| Crystal | Space group | Case | experiment | Method | Remark | Result |
|---|---|---|---|---|---|---|
| ScAgZn2 | Fm-3m | neutral Sc vacancy, 32-atom cell, from the pure elements | - | PBEsol | - | formation energy 1.39 eV |
| monoclinic copper silicide (Cu5Si) | Cm | zinc substituting for silicon (Zn_Si), 1 out of 6 | - | HSE06 | - | substitution energy -0.20 eV |
| RhTeCl | - | neutral chlorine-on-tellurium antisite defect (Cl_Te) in a sheet, supercell of 36 atoms | - | HISS | doubtful | electron affinity 4.26 eV |
| cubic zirconium indium carbide (Zr3InC) | Pm-3m | - | - | PBEsol | - | formation energy -0.62 eV/atom |
| monoclinic thallium zirconium bromide (Tl2ZrBr6) | C2/m | (001) face, 12.2-Å-thick slab | - | HSE12 | doubtful: it includes the strain energy of another functional's geometry | surface energy 0.04 J/m2 |
| rhombohedral calcium iridium oxide (Ca4IrO6) | R-3c | - | ordered moment 0.42 μB (for Ir, taking the moments' arrangement from a calculation, at 4 K, by neutron diffraction, on a powder) | rMS-RPBEl | - | largest spin moment on one atom 0.598 μB |
| tetragonal intermetallic MoNi2Al | P4/mmm | (110) face, 3.8-Å-thick slab | - | r2SCAN+rVV10 | doubtful: it includes the strain energy of another functional's geometry | surface energy 2.38 J/m2 |
| Y2H2BrI3 | P3m1 | neutral Y vacancy (site 1 of 2), 32-atom cell | - | DD-PBE0 | - | calculated gap between filled and empty levels 0.000 eV |